DFT results

orthorhombic ZnScCrO4 [Imma] by r²SCAN+U → vib. free energy (50 K) 70 meV per atom, vib. free energy (100 K) 69 meV per atom, vib. free energy (200 K) 63 meV per atom, vib. free energy (298 K) 49 meV per atom, vib. free energy (600 K) -28 meV per atom, vib. free energy (1000 K) -185 meV per atom
monoclinic La2MgPdO6 [P2_1/c] by r²SCAN → hole Fröhlich parameter αh 3.97, polaronic binding energy of a hole 226 meV, effective mass of the hole polaron 8.6 m0, effective longitudinal optical phonon frequency 54 meV
SrCa2F6 [I4/mmm], holes by r²SCAN with spin–orbit coupling → absolute Seebeck coefficient S(T = 600 K) at doping level N = 1e+18 cm⁻³ 871 uV/K, absolute Seebeck coefficient S(T = 600 K) at doping level N = 1e+19 cm⁻³ 673 uV/K, absolute Seebeck coefficient S(T = 600 K) at doping level N = 1e+20 cm⁻³ 475 uV/K, absolute Seebeck coefficient S(T = 600 K) at doping level N = 1e+21 cm⁻³ 281 uV/K
orthorhombic LiCaVO4 [Cmcm] by r²SCAN → Li-projected ⟨ωph⟩ 330 cm^-1, Ca-projected ⟨ωph⟩ 226 cm^-1, V-projected ⟨ωph⟩ 419 cm^-1, O-projected ⟨ωph⟩ 428 cm^-1
rhombohedral KPd2O3 [R-3m] by r²SCAN → vib. free energy (50 K) 60 meV per atom, vib. free energy (100 K) 58 meV per atom, vib. free energy (200 K) 47 meV per atom, vib. free energy (298 K) 28 meV per atom, vib. free energy (600 K) -67 meV per atom, vib. free energy (1000 K) -249 meV per atom
In7AlAs8 [F-43m] by r²SCAN+rVV10 → root-mean-square displacement of In along one axis at 0 K 0.042 Å, root-mean-square displacement of Al along one axis at 0 K 0.054 Å, root-mean-square displacement of As along one axis at 0 K 0.043 Å
InAlSeS2 [Cmc21] by r²SCAN → powder d_eff 8.69 pm/V, maximum SHG coefficient d for parallel pump and harmonic polarizations 13.0 pm/V, Miller's ratio 0.075 pm/V
tetragonal Ag2Cu2TiS4 [I-42m] by r²SCAN (remark: signs depend on the cell's orientation) → electronic EO coefficient r63^el -3.01 pm/V, electronic EO coefficient r41^el -3.18 pm/V
orthorhombic platinum diselenide [Pbca] by r²SCAN+rVV10 and r²SCAN → electron–LO-phonon coupling constant αe 0.072, polaron binding energy for electrons 1.5 meV, polaronic electron mass 0.51 m0, effective longitudinal optical phonon frequency 20 meV
hexagonal WMoTeSe3 [P-6m2] by HSE06 → high-frequency relative permittivity 12.8, n 3.58, birefringence 1.412, sub-bandgap reflectance 0.318, αel 24.9 Å³ per formula unit
orthorhombic MgFeTi4O10 [Amm2], calculated at 300 K by r²SCAN+U → heat-carrier mean free path (median) 59 nm, median vg (heat carriers) 3.9 km s⁻¹, thermal-conductivity-weighted median phonon lifetime 11 ps
monoclinic SrZrSi2O7 [P2_1/c] by r²SCAN → V/N 13 Å^3/atom; vs expt.: volume 13.28 Å³/atom (295 K, diffraction)